Calculated properties

Al3BSb4 (P-43m, #215) / r2SCAN+rVV10 / computed direct gap E_g,dir: 0.711 eV
magnesium titanate (MgTiO3) (R-3, #148), constrained to the MgSnO3 lattice / PBEsol0 / computed direct gap E_g,dir: 5.739 eV [observed: unstrained MgTiO3 (geikielite, R-3): band gap = 3.7 eV]
HfVPtTe6 (P3m1), +0.75% biaxial strain in the (0001) plane / PBE+D3(BJ) / total magnetic moment per atom: 0.17 μ_B/atom
Li2VNbS6 (R-3, #148) / SevenNet-l3i5 (machine-learned potential) / frequency of the lowest Γ-point optical mode (negative values denote imaginary frequencies): -167.9 cm^-1
tantalum (Ta) (Fm-3m, #225) / TPSS / mean density of states in a window of roughly ±0.2 eV centred on E_F: 1.226 states/eV per atom / average Fermi velocity: 5.532 10⁵ m/s
CsCl-type tin antimonide (Pm-3m, #221) / DFT (r2SCAN) / formation enthalpy: 0.26 eV per atom
coesite (silica) (C2/c, #15) / Vashishta (force field) (remark: without LO-TO splitting) / highest phonon wavenumber at q = 0 (without LO–TO splitting): 564 cm^-1 [observed: SiO2 (P42/mnm): highest zone-centre phonon = 966.2 cm⁻¹ (Raman)]
Ta2NbVC3 (R3m, #160) / MACE-MPA-0 (machine-learned potential) / formation enthalpy: -0.58 eV per atom